Computed values

1. lithium metasilicate (No. 36): GGA-PBEsol volume 9.8 Å³/atom; vs measured: volume = 9.83 Å³/atom (298 K, diffraction)
2. ErNi4Al8 (No. 139): GGA-PBE volume 14.4 Å³/atom
3. CoGe (Pm-3m): GGA-PBEsol volume 12.0 Å³/atom
4. CdHgSeTe (No. 156), (0001)-plane biaxial strain: -3%: TPSS volume 32.2 Å³/atom
5. TiRuPd2Si8 (P2/m), at 4 GPa: PET-OMat-S (machine-learned potential) volume 15.4 Å³/atom
6. fluorite-type lanthanum dihydride: r²SCAN volume 15.1 Å³/atom; vs measured: volume = 15.09 Å³/atom (diffraction)
7. hafnium titanate (No. 4), under uniaxial strain of +3% in the [001] direction: GGA-PBEsol volume 10.6 Å³/atom
8. silicon carbide (No. 187): r2SCAN+rVV10 volume 14.0 Å³/atom; vs measured: SiC (R3m): volume = 10.33 Å³/atom (diffraction)
9. AuAg2Bi2 (No. 64), (100)-plane biaxial strain: -1.2%: PET-OMAD-S (machine-learned potential) volume 22.2 Å³/atom
10. YAl4BN6 (No. 156): PET-OMat-S (machine-learned potential) volume 11.0 Å³/atom
11. Ge2Bi2SeTe4 (No. 8), (001)-plane biaxial strain: +3%: PET-MAD-S 1.6 (machine-learned potential) volume 34.2 Å³/atom
12. Pt2Ru2GeSi3 (No. 6): GGA-PBEsol volume 14.4 Å³/atom
13. Cr2MoN3 (No. 71): DFT-LDA volume 8.7 Å³/atom
14. EuZnW2O8 (P2/c): PBE+U volume 14.2 Å³/atom
15. BaSr2Sn3O6 (No. 5): revPBE volume 19.6 Å³/atom
16. ZrTa2C3 (No. 12): GGA-PBEsol volume 11.5 Å³/atom
17. Li4AlGa3O8 (P1), -1.2% biaxial strain in the (001) plane: PET-OMAD-S+D3(BJ) (machine-learned potential) volume 10.2 Å³/atom
18. CuSnZn2O4 (No. 12), (001)-plane biaxial strain: +1.5%: GGA-PBE volume 13.6 Å³/atom
19. NbAl5 (P-3m1): PET-MAD-S 1.6 (machine-learned potential) volume 16.4 Å³/atom
20. NbMoPt6 (P-6m2), -2% uniaxial strain along [0001]: rev-vdW-DF2 volume 15.4 Å³/atom
21. CdCr2P2O10 (No. 70): PBE+U volume 11.1 Å³/atom
22. Pb2SSe (No. 166): DFT-LDA volume 26.3 Å³/atom
23. GaAlN2 (No. 156), under uniaxial strain of +2% in the [0001] direction: GGA-PBEsol volume 11.1 Å³/atom
24. KCoNiIn9 (P-6m2), +1.2% biaxial strain in the (10-10) plane: GGA-PBEsol volume 23.4 Å³/atom
25. Sr2MnFeO6 (No. 225): optB88-vdW volume 11.3 Å³/atom
26. Y2ScAlO6 (No. 187): MS2 volume 12.7 Å³/atom
27. tetragonal CsPb2Br5 (I4/mcm): GGA-PBE volume 37.2 Å³/atom
28. cubic STO, under uniaxial strain of +1.6% in the [110] direction: PET-MAD-S 1.6 (machine-learned potential) volume 12.0 Å³/atom; vs measured: unstrained SrTiO3 (Pm-3m): volume = 11.85 Å³/atom (diffraction)
29. TaSiGe2 (No. 115): r²SCAN volume 23.2 Å³/atom
30. Bi3As5 (No. 160), P = 3 GPa: GGA-PBEsol volume 24.8 Å³/atom
31. Sr2CoTeO6 (No. 87): GGA-PBE volume 13.2 Å³/atom
32. MnRh3Pd3P4 (No. 38): GGA-PBE volume 14.3 Å³/atom